At the QSGW level, Ag3CuS2 (I41/amd, No. 141) (with r2SCAN cell and atomic positions) shows a computed least direct gap of 1.26 eV. In the lab, it shows a band gap of 1.05 eV (jalpaite, 298 K, direct).
At the r²SCAN0 level, CdI2-type zirconium diselenide shows a computed least direct gap of 2.76 eV. When it is measured, the smallest direct gap is 1.61 eV.
According to DFT-r2SCAN, gallium tribromide (P21/c, No. 14) has a computed least direct gap of 3.88 eV.
At the r²SCAN0 level, α-MgH2 (P42/mnm) shows a computed least direct gap of 6.99 eV.